Calculated properties

Within PET-OMAD-S+D3(BJ) (machine-learned potential), Al3B4P5As2 in Imm2 (-0.75% biaxial strain in the (010) plane) is found to have a V/N of 15.0 Å^3/atom.
In the lab, unstrained AlAs (F-43m) shows a volume of 22.67 Å³/atom (diffraction). Within HSE06, NiAs-type AlAs (-1% biaxial strain in the (0001) plane) is found to have a V/N of 17.8 Å^3/atom.
As measured, unstrained AuCu (P4/mmm) has a volume of 14.39 Å³/atom (diffraction). L10 AuCu (-4.5% biaxial strain in the (100) plane) was studied in optB88-vdW, where its V/N equals 15.0 Å^3/atom.
La1 Mn2 O7 Sr2 in I4mm (spins ferromagnetic) was studied in PBEsol, where its V/N equals 12.2 Å^3/atom.
Within PBEsol, Be3 S3 Te1 Zn1 in Pm is found to have a V/N of 17.4 Å^3/atom.
Within Stillinger-Weber (force field), Cd1 Hg4 S2 Se3 in Imm2 is found to have a V/N of 26.8 Å^3/atom.
Within r2SCAN, Mo1 Nb1 Ta1 W1 in F-43m is found to have a V/N of 16.7 Å^3/atom.
EuMgAl3 in I-4m2 was studied in HSE06, where its V/N equals 22.9 Å^3/atom.
Ca1 Pb1 Sn2 Te4 in Imma (Imma order with 46% unlike pairs) was studied in r2SCAN, where its V/N equals 33.4 Å^3/atom.
CdZn2SeTe2 in P3m1 was studied in Stillinger-Weber (force field), where its V/N equals 28.0 Å^3/atom.
Within LDA, Ga1 Na1 S2 in I-42d is found to have a V/N of 21.9 Å^3/atom.
Within rVV10, C2 O6 P2 S2 in C2/c (at 6 GPa) is found to have a V/N of 12.7 Å^3/atom.
Within vdW-DF2, BeHg3S4 in P-43m is found to have a V/N of 25.1 Å^3/atom.
Experiment gives GdPd2Al3 (P6/mmm) a volume of 17.60 Å³/atom (diffraction). GdPd2Al3 in P6/mmm was studied in PBEsol, where its V/N equals 17.4 Å^3/atom.
TaSiC2 in Pmm2 was studied in MS2, where its V/N equals 11.4 Å^3/atom.
Al3 As3 In1 Sb1 in P3m1 (-1% biaxial strain in the (0001) plane) was studied in PBEsol, where its V/N equals 25.3 Å^3/atom.
Al1 Pt3 in Pm-3m was studied in LAK, where its V/N equals 15.1 Å^3/atom.
ZrW2MoSi4 in C2/m was studied in MACE-MPA-0 (machine-learned potential) (remark: doubtful: it relaxed to a cell whose proportions differ from the given one's by over 8%), where its V/N equals 15.6 Å^3/atom.
Within PET-OMat-S (machine-learned potential), Al3 Co4 Ge1 in P4/mmm (at 10 GPa) is found to have a V/N of 11.2 Å^3/atom.
Within r2SCAN, Sn3Ge2 in Imm2 (-1% uniaxial strain along [001]) is found to have a V/N of 29.8 Å^3/atom.
Within r2SCAN, Ba1 Nb1 P2 in R-3m is found to have a V/N of 22.6 Å^3/atom.
Within PBEsol, Ba1 Bi2 Zn2 in P-3m1 is found to have a V/N of 30.1 Å^3/atom.
C1 N4 Nb5 in R-3m (at 1.5 GPa) was studied in PET-OMat-S (machine-learned potential), where its V/N equals 11.1 Å^3/atom.
Ni6 Pb1 Ti1 in P4/mmm was studied in PBEsol, where its V/N equals 12.2 Å^3/atom.